Compound & Symmetry & Case & Theory & Remark & ω_max(Γ) [cm⁻¹] & expt. \\
\hline
orthorhombic Pt-Co-Al compound Pt₅CoAl₆ & Cmmm & - & PET-OMat-S (machine-learned potential) & without LO-TO splitting & 375 & - \\
hexagonal Ni-Ag compound NiAg₉ & P-6m2 & - & MACE-MPA-0 (machine-learned potential) & without LO-TO splitting & 186 & - \\
trigonal Sn₂GeAl₅ & P3m1 & - & PET-MAD-S 1.6 (machine-learned potential) & without LO-TO splitting & 348 & - \\
orthorhombic TiSn₃O₈ (titanium tin oxide) & Immm & - & rigid-ion Morse (force field) & without LO-TO splitting & 879 & - \\
tetragonal gallium antimonide (GaSb) & I-4m2 & - & RPBE & without LO-TO splitting & 130 & GaSb (F-43m): highest zone-centre phonon 226 cm⁻¹ (by Raman scattering, on a bulk sample) \\
CuAu-ordered Ga₂AsSb & P-4m2 & -1.2% biaxial strain parallel to (001) & MACE-MPA-0 (machine-learned potential) & without LO-TO splitting & 230 & - \\
cubic LAO & - & - & MACE-MPA-0 (machine-learned potential) & without LO-TO splitting & 623 & - \\
δ′-niobium nitride & - & - & PET-OMAD-S (machine-learned potential) & without LO-TO splitting & 658 & - \\
TaRh2CuAl8 & Cmmm & - & MACE-MPA-0 (machine-learned potential) & without LO-TO splitting & 368 & - \\
L10 CuNi & P4/mmm & +3% uniaxial strain along [100], other dimensions held & PBEsol & without LO-TO splitting & 272 & - \\
tetragonal yttrium oxytelluride (Y₂O₂Te) & I4/mmm & - & PBE & without LO-TO splitting & 500 & - \\
β-cobalt aluminide & - & -1% biaxial strain parallel to (001) & CHGNet 0.3.0 (machine-learned potential) & without LO-TO splitting & 222 & - \\